With PBE+D3(BJ), we obtain for Sn5Bi3 (R3m) (remark: doubtful: it includes the strain energy of another functional's geometry) a formation energy of 0.0 eV/atom.
With WC, we obtain for orthorhombic lanthanum dititanate (Cmc2₁, #36) (under uniaxial strain of -3.6% in the [010] direction, other dimensions fixed) a mean electron effective mass of 1.24 m_e.
Experiment gives unstrained SiC (P3m1) a volume of 10.34 Å³/atom (diffraction). Calculations on 10H-SiC (P3m1) (+2.4% uniaxial strain along [1-100]) with PBE yield a volume of 11 Å³/atom.
With PBEsol, we obtain for BiMnS₂Cl (C2/m, #12) ((001) plane strained biaxially by +3%, remaining dimensions unchanged) a theoretical band gap of 0.4 eV.
Calculations on NaTl-type ZnLi with LDA yield a formation energy of -0.2 eV/atom.
Calculations on SrSiP₂ (P3m1, #156) with rVV10 yield a volume of 27 Å³/atom.
Calculations on Al6N5P (P3m1) (-1% biaxial strain in the (0001) plane) with PBE yield a density of states within about 0.4 eV of the Fermi level of 0.093 states/eV per atom.
Calculations on Zn₃LaSi₂ (P6/mmm, #191) with PBEsol yield a density of 6.169 g/cm³, a mean distance to the nearest neighbour of 2.654 Å, a lattice constant a of 5.545 Å, a lattice constant c of 3.955 Å and a mean distance from the Zn site to its 8 nearest neighbours of 2.658 Å.
With SevenNet-l3i5 (machine-learned potential), we obtain for MnFe2Pt4Ni5 (Pmm2) (+1% biaxial strain in the (100) plane) a volume of 13 Å³/atom.
With r2SCAN, we obtain for ZnSnN2 (Ima2) a volume of 17 Å³/atom.
Calculations on Sn₂MgSr₂O₇ (P-42₁m, #113) with PBEsol yield a mean electron effective mass of 0.38 m_e.
With PBEsol, we obtain for Hf2GeSiO8 (C2) a mean distance from the Hf site to its 4 nearest neighbours of 1.923 Å.
Calculations on CaMg2Sb2 (P-3m1) (-1.2% uniaxial strain along [1-100]) with PBE0@PBE yield a theoretical smallest direct gap of 2.679 eV.
Calculations on IrMgSr₂O₆ (Fm-3m, #225) ((001) plane strained biaxially by -3.6%, remaining dimensions unchanged) with PBE (remark: not the ground state) yield a density of states within about 0.2 eV of the Fermi level of 0.542 states/eV per atom, a spin polarisation near the Fermi level of 0.38 %, a largest spin moment on one atom of 0.511 μB and a mean in-plane stress, positive in tension of -13.86 GPa.
Calculations on Al₂RhIr (P4/mmm, #123) (ε_biax = +1% in the (001) plane) with r2SCAN yield a density of states within about 0.2 eV of the Fermi level of 0.264 states/eV per atom, a mean Fermi velocity of 4.523 10⁵ m/s, an energy relative to the unstrained cell of 3.351 meV/atom and a mean in-plane stress, positive in tension of 4.036 GPa.
Calculations on ordered Sn₀.₀₆₂₅Si₀.₄₃₇₅Ge₀.₅ (P-4m2, #115) with PBE yield a volume of 23 Å³/atom.
With PBEsol, we obtain for AlNaSi (P4/nmm, #129) (under uniaxial strain of +1.5% in the [001] direction, other dimensions fixed) (remark: without LO-TO splitting) a highest zone-center phonon frequency of 397 cm-1.
With PBEsol, we obtain for AlGa₅N₆ (Cm, #8) (ε_biax = +0.8% in the (001) plane) a lattice constant a of 11.78 Å, a lattice constant b of 3.195 Å, a lattice constant c of 7.488 Å, a density of 5.618 g/cm³, a mean distance to the nearest neighbour of 1.933 Å and a shortest distance from Al to its first shell of neighbours of 1.905 Å.
With SevenNet-0 (machine-learned potential), we obtain for ordered Si₀.₅Sn₀.₂₅Ge₀.₂₅ (P31m, #157) (ε_biax = -1% in the (0001) plane) a volume of 24 Å³/atom.
Experimentally, ScSb (Fm-3m) has a volume of 24.87 Å³/atom (diffraction). Calculations on B1 scandium antimonide with PBE yield a volume of 26 Å³/atom.
Calculations on ordered Ge₁.₅Si₁.₅N₄ (C2, #5) (uniaxially strained by +2.4% along [001]) with PBEsol yield a lowest optical phonon at the zone centre (negative if imaginary) of 176.8 cm⁻¹ and a mean electronic relative permittivity of 5.261.
With LDA, we obtain for K5AgTe3 (P-62m) (remark: doubtful) a hole mass (harmonic mean over directions) of 1.526 m_e.
With PET-MAD-S 1.6 (machine-learned potential), we obtain for ordered Ga₀.₅Al₀.₅N (R-3m, #166) (lattice fixed to that of ScAlN₂) a lowest optical phonon at the zone centre (negative if imaginary) of 103.3 cm⁻¹.
Measurements on Ca (Fm-3m) find a volume of 43.63 Å³/atom (299 K, diffraction). With RPBE, we obtain for fcc calcium a volume of 42 Å³/atom.
As measured, AlSb (F-43m) has a Poisson's ratio of 0.26 (polycrystal, 298 K), a Knoop hardness of 395 kgf/mm² (sphalerite, 25 g load), a longitudinal speed of sound of 4.91 km/s, a transverse speed of sound of 2.84 km/s and a Debye temperature of 292 K (zincblende, 300 K). Calculations on B3 aluminum antimonide with PBEsol yield a Poisson's ratio (Hill average) of 0.273, a Vickers hardness (empirical estimate) of 4.387 GPa, a longitudinal speed of sound in a polycrystal of 4.682 km/s, a transverse speed of sound in a polycrystal of 2.617 km/s and an elastic Debye temperature of 281.9 K.
Calculations on CrMoW₂N₄ (P-3m1, #164) (under uniaxial strain of -3% in the [0001] direction, other dimensions fixed) with r2SCAN (remark: doubtful) yield an energy relative to the unstrained cell of 22.32 meV/atom and a uniaxial stress, positive in tension of -25.73 GPa.
With WC, we obtain for Mn2Ni4ZnGe (C2/m) a density of states within about 0.2 eV of the Fermi level of 0.478 states/eV per atom, a spin polarisation near the Fermi level of 4.03 % and a largest spin moment on one atom of 3.139 μB.
With PBEsol, we obtain for CrMg₆LiO₈ (P4/mmm, #123) a largest spin moment on one atom of 2.308 μB.
Measurements on NbO2 (I41/a) find a volume of 11.71 Å³/atom (diffraction). Calculations on niobium dioxide (C2/m, #12) with PBE yield a volume of 14 Å³/atom.
Calculations on MoTaC₂ (P4/mmm, #123) with MACE-MPA-0 (machine-learned potential) yield a shear modulus (Hill average) of 184.4 GPa, a Young's modulus (Hill average) of 476.7 GPa, an elastic constant C11 of 626.2 GPa, an elastic constant C12 of 319.2 GPa, an elastic constant C13 of 208.2 GPa and an elastic constant C33 of 722.1 GPa.
In the lab, BaTiO3 (Pm-3m) at ambient pressure shows a band gap of 3.41 eV (thermal gap from high-temperature equilibrium conductivity (above 600 C), conductivity minimum vs PO2). Calculations on cubic perovskite barium titanate (under 3 GPa pressure) with GW (G0W0 from PBE) yield a theoretical band gap of 3.1 eV.
With PBE, we obtain for HfTiSi2O8 (I-4m2) (+2.4% biaxial strain in the (001) plane, other dimensions held) a theoretical band gap of 2.3 eV.